First-principles data

formula	symmetry	case	theory	remark	result	expt.
MgCd3Zn2S6	P3m1	+2% biaxial strain in the (0001) plane	GLLB-SC	-	directionally averaged hole effective mass (harmonic mean) 0.564 m_0	-
ZrNbN2	No. 123	+1% biaxial strain in the (001) plane	DFT-LDA	-	N(E) within ~0.2 eV of E_F 0.446 states/eV per atom	-
CsHfF3	No. 221	-	DFT (PBE)	-	cell volume per atom 17.9 Å^3/atom	-
wurtzite ZnS	P63mc	-	mBJ	-	conduction-band effective mass 0.27 m_0	electron mass = 0.28 m_e (experimental value quoted from Madelung's 1992 compilation)
Ca2TiPtO6	No. 12	+0.5% biaxial strain in the (010) plane	DFT (PBEsol)	-	conduction-band effective mass 0.82 m_0	-
Cs2AgSbI6 (cesium silver antimony iodide)	No. 225	-	DFT (PBE)	-	cell volume per atom 44.7 Å^3/atom	-
LiScSe2	No. 74	-	SevenNet-l3i5+D3(BJ) (machine-learned potential)	-	bulk modulus 61 GPa	-
ordered Sn0.5Si0.5O2	No. 65	-	rigid-ion Morse (force field)	without LO-TO splitting	highest-frequency Γ mode without LO–TO splitting 939 1/cm	-
LiCuCl2	No. 123	-	SevenNet-l3i5 (machine-learned potential)	-	bulk modulus 44 GPa	-
In2AlAs3	No. 20	-	DFT (PBEsol)	-	directionally averaged hole effective mass (harmonic mean) 0.087 m_0; energy difference ΔE with respect to the I-4m2 ordered configuration -6.818 meV/atom	-
In4Te2SeS	-	free-standing 2D crystal	DFT (PBEsol)	-	lattice parameter a 4.108 Å; b-axis length 7.108 Å; mean nearest-neighbor separation 2.690 Å; thickness excluding van der Waals radii 5.481 Å	-
Cs4SnPb3Br12	No. 229	-	DFT (PBEsol)	-	computed energy gap 1.07 eV	-